Calculated properties

Task: estimate the PBEsol result for purple plague (AuAl₂) in Fm3̄m (-1% biaxial strain in the (111) plane).
Answer: N(E) within ~0.2 eV of E_F 0.301 states/eV per atom, average Fermi velocity 10.84 10⁵ m/s, E_strain 1.992 meV per atom and half-trace of the in-plane stress tensor (compression negative) -1.736 GPa

Task: estimate the MS1 result for CaCuF6 in R-3 (remark: doubtful: the average over energy may be far from the value at the Fermi level itself, and can even change the other way).
Answer: N(E) within ~0.2 eV of E_F 0.643 states/eV per atom

Task: estimate the optPBE-vdW result for 1T-NbSe₂ (-0.75% uniaxial strain along [1-100]).
Answer: N(E) within ~0.2 eV of E_F 0.634 states/eV per atom, average Fermi velocity 4.308 10⁵ m/s, E_strain 0.445 meV per atom and uniaxial stress (+ tensile, − compressive) -0.806 GPa

Task: estimate the LAK result for BaRu₂C₂ in I4/mmm.
Answer: N(E) within ~0.2 eV of E_F 0.449 states/eV per atom

Task: estimate the HSE06 result for ZnCdSe₂ in P4/mmm.
Answer: N(E) within ~0.2 eV of E_F 0.197 states/eV per atom and average Fermi velocity 3.188 10⁵ m/s

Q: What does r²SCAN give for MoRuGe in P6̄m2?
A: The N(E) within ~0.2 eV of E_F is 0.348 states/eV per atom, the average Fermi velocity is 5.424 10⁵ m/s, the direction-averaged ω_p is 4.855 eV, the basal-plane Drude plasma energy ħω_p is 4.976 eV, the intraband plasma energy for polarisation parallel to the c axis is 4.604 eV and the (ρλ)_avg over directions is 13.99 10⁻¹⁶ Ω m².

Task: estimate the PBEsol result for Ir2PtCu2Al3 in Cmm2.
Answer: N(E) within ~0.2 eV of E_F 0.346 states/eV per atom, G_Hill 65.79 GPa, Young's modulus (Voigt–Reuss–Hill average) 178.2 GPa, ν_VRH 0.354, aggregate compressional wave velocity V_P 4.900 km/s and transverse wave speed c_T in a polycrystalline solid 2.327 km/s

Q: What does HISS give for TaRuFeZn in F-43m?
A: The N(E) within ~0.2 eV of E_F is 0.566 states/eV per atom, the spin polarisation in the vicinity of the Fermi level is -53.90 % and the maximum spin magnetic moment on a single atom is 2.467 μ_B.

Q: What does SG4 give for InGaPSb in R3m?
A: The N(E) within ~0.2 eV of E_F is 0.081 states/eV per atom.

Task: estimate the SCAN result for LaYSbO₂ in I4mm.
Answer: N(E) within ~0.2 eV of E_F 0.145 states/eV per atom

Task: estimate the AM05 result for Nb₃B₂ in P4/mbm.
Answer: N(E) within ~0.2 eV of E_F 0.290 states/eV per atom

Q: What does r²SCAN give for ZrAg₅ in Cmmm?
A: The N(E) within ~0.2 eV of E_F is 0.664 states/eV per atom.

Task: estimate the rMS-RPBEl result for NbTiSi₂ in Pmn2₁.
Answer: N(E) within ~0.2 eV of E_F 0.502 states/eV per atom

Task: estimate the mTASK result for TaB in Cmcm (-0.75% uniaxial strain along [001]).
Answer: N(E) within ~0.2 eV of E_F 0.190 states/eV per atom and average Fermi velocity 7.224 10⁵ m/s

Q: What does r²SCAN give for TiPtAuLi in I-4m2 (on the lattice of TiPtAuCu) (remark: doubtful: the average over energy may be far from the value at the Fermi level itself, and can even change the other way)?
A: The N(E) within ~0.2 eV of E_F is 0.329 states/eV per atom and the average Fermi velocity is 2.903 10⁵ m/s.

Q: What does LDA give for LaScAuSi₂ in I4̄m2?
A: The N(E) within ~0.2 eV of E_F is 0.541 states/eV per atom.

Q: What does rVV10 give for Sn₃Te₄ in R3̄m?
A: The N(E) within ~0.2 eV of E_F is 0.631 states/eV per atom.

Q: What does AM05 give for V₂Al in Cmcm?
A: The N(E) within ~0.2 eV of E_F is 0.907 states/eV per atom.

Task: estimate the r²SCAN result for Y₃Rh₂Ag in P4/mmm (+0.75% biaxial strain in the (001) plane) (remark: doubtful).
Answer: N(E) within ~0.2 eV of E_F 0.703 states/eV per atom and E_strain 0.951 meV per atom

Q: What does HSE06 give for Sc₅Co₄Ni in P4/mmm (+1.6% uniaxial strain along [100]) (remark: doubtful: the cells may be in different spin or electronic states, so their differences needn't come from the stated change)?
A: The N(E) within ~0.2 eV of E_F is 0.360 states/eV per atom, the spin polarisation in the vicinity of the Fermi level is 6.27 %, the maximum spin magnetic moment on a single atom is 1.506 μ_B and the E_strain is 3.186 meV per atom.

Q: What does HSE06 give for TiZrV₂N₄ in P3m1?
A: The N(E) within ~0.2 eV of E_F is 0.347 states/eV per atom.

Task: estimate the HSE06 result for WSi₃C₄ in Amm2 (-4.5% biaxial strain in the (001) plane).
Answer: N(E) within ~0.2 eV of E_F 0.111 states/eV per atom, E_strain 58.11 meV per atom and half-trace of the in-plane stress tensor (compression negative) -19.66 GPa

Task: estimate the r²SCAN+SOC result for δ-WN in P6̄m2 (+2% biaxial strain in the (10-10) plane).
Answer: N(E) within ~0.2 eV of E_F 0.540 states/eV per atom and average Fermi velocity 6.543 10⁵ m/s

Q: What does WC give for L12 Mn3Ge in Pm-3m (-2.4% uniaxial strain along [001])?
A: The N(E) within ~0.2 eV of E_F is 1.221 states/eV per atom, the average Fermi velocity is 1.384 10⁵ m/s, the spin polarisation in the vicinity of the Fermi level is -39.52 % and the maximum spin magnetic moment on a single atom is 2.297 μ_B.
As measured, unstrained Mn3Ge (Pm-3m) has an ordered moment of 0.87 μB (powder, for Mn, saturation magnetisation per Mn).

Task: estimate the LDA result for ScGeSbTe₄ in R3m (+1.5% biaxial strain in the (0001) plane).
Answer: N(E) within ~0.2 eV of E_F 0.118 states/eV per atom, E_strain 3.027 meV per atom and half-trace of the in-plane stress tensor (compression negative) 1.149 GPa

Task: estimate the HSE06 result for ZrMoC₂ in R3m.
Answer: N(E) within ~0.2 eV of E_F 0.494 states/eV per atom

Task: estimate the LDA result for Na₂AgAuSe₂ in P6̄m2.
Answer: N(E) within ~0.2 eV of E_F 0.034 states/eV per atom

Task: estimate the r²SCAN result for TaNb2Ti2N5 in P3m1.
Answer: N(E) within ~0.2 eV of E_F 0.487 states/eV per atom

Q: What does r²SCAN give for Ti₂Al₂CN in Imm2?
A: The N(E) within ~0.2 eV of E_F is 0.474 states/eV per atom, the direction-averaged ω_p is 3.739 eV and the (ρλ)_avg over directions is 14.34 10⁻¹⁶ Ω m².

Task: estimate the r²SCAN result for Ti₃Mo₂Ni in P4/mmm.
Answer: N(E) within ~0.2 eV of E_F 1.024 states/eV per atom, direction-averaged ω_p 5.138 eV, basal-plane Drude plasma energy ħω_p 5.575 eV, intraband plasma energy for polarisation parallel to the c axis 4.125 eV, (ρλ)_avg over directions 7.782 10⁻¹⁶ Ω m² and basal-plane resistivity scaling figure of merit (ρ_0λ) 6.475 10⁻¹⁶ Ω m²

Q: What does r²SCAN+SOC give for YPdAu₄ in R3m (remark: doubtful: the average over energy may be far from the value at the Fermi level itself, and can even change the other way)?
A: The N(E) within ~0.2 eV of E_F is 0.477 states/eV per atom.

Q: What does HSEsol give for Ti₆PdSn₂ in P6̄2m?
A: The N(E) within ~0.2 eV of E_F is 0.615 states/eV per atom.